Calculated properties

Experimentally, unstrained NbC (NaCl type, Fm-3m) has a band gap of 0 eV (a metal, no gap). When rock-salt NbC (space group Fm-3m) (+0.8% biaxial strain in the (111) plane) is calculated with GGA-PBEsol, the computed band gap is 0.00 eV.

In the lab, unstrained NaF (Fm-3m) shows a band gap of 11.5 eV. We ran GW (G0W0 from PBE) on B1 NaF (+1% biaxial (001) strain at constant perpendicular cell length) and found that its computed band gap is 10.44 eV.